A sheet of WMoSe4 was studied in DFT (PBEsol), where its electron affinity equals 3.77 eV.
Within PET-OMat-S (machine-learned potential), orthorhombic WNbIr2Co4 (space group No. 38) (remark: without LO-TO splitting) is found to have a highest Γ-point phonon frequency of 264 cm-1.
rhombohedral YScO3 (space group No. 161) was studied in WC (remark: doubtful: it includes the strain energy of another functional's geometry), where its formation energy per atom equals -3.64 eV per atom.
orthorhombic Mg3ZnO4 (space group No. 44) (+2% [100] uniaxial strain) was studied in DFT (PBE), where its longest Mg–neighbour distance in the first coordination sphere equals 2.146 Å and its average lateral strain equals -0.782 %.
trigonal TiSiC2 (space group No. 156) was studied in DFT (PBEsol), where its bulk elastic modulus equals 179 GPa.
RuIr2Ni3Si3 (space group Amm2) was studied in DFT (PBEsol), where its cell volume per atom equals 11.9 Å3/atom.
Within DFT (PBEsol), tetragonal CoGa2 (space group No. 123) (in the unit cell of AgGa2) is found to have a theoretical electronic band gap of 0.00 eV.
wolframite NiWO4 (moments aligned ferromagnetically) was studied in SCAN, where its magnetization M equals 0.33 Bohr magnetons per atom.
tetragonal Ba3MgP2O (space group No. 123) was studied in SevenNet-l3i5 (machine-learned potential) (remark: without LO-TO splitting), where its highest Γ-point phonon frequency equals 446 cm-1.
Within DFT (PBEsol), cubic BaSnO3 (space group No. 221) is found to have a mass per unit volume of 7.201 g/cm3, an average nearest-neighbor distance of 2.232 Å, a unit cell dimension a of 4.123 Å and a Sn-site bond length averaged over the 6 nearest neighbours of 2.062 Å. In experiments on it, the density is 7.238 g/cm³ and a = 4.115 Å (cubic perovskite).
cubic Sr2SnZrO6 (space group No. 225) was studied in r2SCAN meta-GGA, where its cell volume per atom equals 13.9 Å3/atom.
monoclinic Pt3NiGeSi3 (space group No. 6) was studied in MACE-MPA-0 (machine-learned potential), where its Hill shear modulus equals 61.95 GPa and its Young's modulus E in the Hill approximation equals 165.2 GPa.
Within DFT (PBEsol), tetragonal ScSbGe2Te2 (space group No. 99) ((001) plane strained biaxially by +0.5%) (remark: doubtful) is found to have a density of states within about 0.2 eV of the Fermi energy of 0.493 states/eV per atom.
Within DFT (PBE), monoclinic Pt2AuAg (space group No. 10) ((001) plane strained biaxially by +0.75%) is found to have a cell volume per atom of 16.7 Å3/atom.
Within DFT (PBEsol), trigonal CoNiCu2 (space group No. 156) ((0001) plane strained biaxially by -2.4%) is found to have a theoretical electronic band gap of 0.00 eV.
Within HSE06 hybrid DFT, ScTaO4 (space group P-4m2) is found to have a theoretical electronic band gap of 4.12 eV.
Within AM05, rhombohedral HfZrO4 (space group No. 166) (P = 3 GPa) is found to have a hole effective mass (harmonic mean over directions) of 0.704 m₀.
cubic perovskite KSnI3 (space group No. 221) was studied in WC, where its theoretical minimum direct band gap equals 0.176 eV.
bcc Co was studied in WC, where its density of states within about 0.2 eV of the Fermi energy equals 1.502 states/eV per atom, its average Fermi velocity equals 3.198 10⁵ m/s, its spin polarization near EF equals -79.81 % and its maximum atom-resolved spin moment equals 1.786 μ_B. When Co (Im-3m) is measured, the ordered moment is 1.7 μB (film, for Co).
Within DFT (PBE), orthorhombic AlTaO4 (space group No. 65) (sheared by +5.4% between the [100] and [001] axes) is found to have a theoretical minimum direct band gap of 1.852 eV.
Within PBE+rVV10L, orthorhombic WTiO4 (space group No. 65) is found to have a density of states within about 0.2 eV of the Fermi energy of 0.589 states/eV per atom.
double perovskite La2CrFeO6 (space group No. 148) (uniaxially strained by -3% along [0001], zero transverse strain) was studied in DFT (PBE) (remark: not the ground state; doubtful), where its magnetization M equals 0.50 Bohr magnetons per atom.
Within SevenNet-0 (machine-learned potential), skutterudite-type NiSb3 is found to have a bulk elastic modulus of 76 GPa.
R8 Si (space group No. 148) (-0.5% [0001] uniaxial strain) was studied in r2SCAN meta-GGA, where its cell volume per atom equals 18.2 Å3/atom. Measurements on unstrained Si (Fd-3m) find a volume of 20.02 Å³/atom (300 K, diffraction).
Within vdW-DF, monoclinic Li2InGaO4 (space group No. 12) is found to have a theoretical electronic band gap of 3.09 eV.
monoclinic Ag4CuNiSn2 (space group No. 6) was studied in PET-OMat-S (machine-learned potential), where its bulk elastic modulus equals 82 GPa.
Ba2Cu2PSb (space group P-6m2) (+2% biaxial strain in the (0001) plane) was studied in PET-OMat-S (machine-learned potential), where its E_strained − E_unstrained equals 6.458 meV/atom and its mean in-plane stress σ∥ (positive = tensile) equals 1.891 GPa.
Within DFT (PBEsol), orthorhombic NbW2MoSi8 (space group No. 65) is found to have a formation energy per atom of -0.52 eV per atom.
monoclinic ZrTi3O8 (space group No. 3) (-0.8% [001] uniaxial strain) was studied in GFN1-xTB (tight binding), where its cell volume per atom equals 9.7 Å3/atom.
alpha-WP2 ((001) plane strained biaxially by -1%) was studied in DFT (PBE), where its cell volume per atom equals 14.7 Å3/atom. Measurements on unstrained WP2 (C2/m) find a volume of 14.60 Å³/atom (diffraction).
tetragonal KRuSn2O6 (space group No. 123) was studied in DFT (PBEsol), where its cell volume per atom equals 13.0 Å3/atom.
Within revTPSS, rhombohedral In3Ga3WO12 (space group No. 146) is found to have an average electron effective mass of 0.25 m₀.